Compound; Symmetry; experiment; Functional; V/N [Å3/atom]
indium aluminum chloride (InAlCl₆); #5; -; r²SCAN+rVV10; 24.2
strontium niobium oxynitride; #99; -; r2SCAN; 14.0
silver orthovanadate; #218; Ag3VO4 (C2/c): volume 14.58 Å³/atom (100 K, diffraction); r2SCAN; 14.2
yttrium monoaluminate; #185; YAlO3 (P63/mmc): volume 12.34 Å³/atom (diffraction); r2SCAN; 11.7
Ba-Rh-Pb compound Ba₃Rh₄Pb₄; #217; -; r2SCAN; 26.9
titanium tantalum selenide (TiTaSe₄); #10; -; optB86b-vdW; 21.7
B₂MgO₈Sn₄; #81; -; r2SCAN; 17.2
lithium beryllium aluminum sulfide (LiBe₂AlS₄); #121; -; r2SCAN; 16.7
FeSi-type SbZr; -; -; r2SCAN; 22.8
YPdSn; P63mc; -; r2SCAN; 22.4
SnBrF; Aem2; -; r²SCAN+rVV10; 22.9
Y2P4O13; C2221; volume 13.56 Å³/atom (diffraction); r2SCAN; 13.8
Ba-Au-Sn compound BaAuSn₃; #107; volume 27.75 Å³/atom (293 K, diffraction); r2SCAN; 28.6
potassium copper sulfide (KCu₂S₂); #44; -; r2SCAN; 24.9
lithium iridium germanide (LiIr₂Ge); #225; -; r2SCAN; 12.8
scandium zirconium sulfide (Sc₂ZrS₄); #12; -; r2SCAN; 19.9
Bi2IBr; C2/m; -; r²SCAN+rVV10; 38.1
Mg-In compound Mg₂In; #62; -; PBEsol; 22.3
Cs2CuPdI5; Pmm2; -; r²SCAN+rVV10; 38.1
cadmium beryllium telluride (CdBeTe₂); #122; -; vdW-DF3-opt2; 27.9
cesium strontium cadmium bromide (Cs₂SrCdBr₆); #164; -; r²SCAN+rVV10; 37.0
Pt-Cu-Ga compound Pt₂CuGa; #123; -; r2SCAN; 14.0
LiIrS2; P-3m1; -; r2SCAN; 15.9
CsN₆Rb; #166; -; r2SCAN; 20.0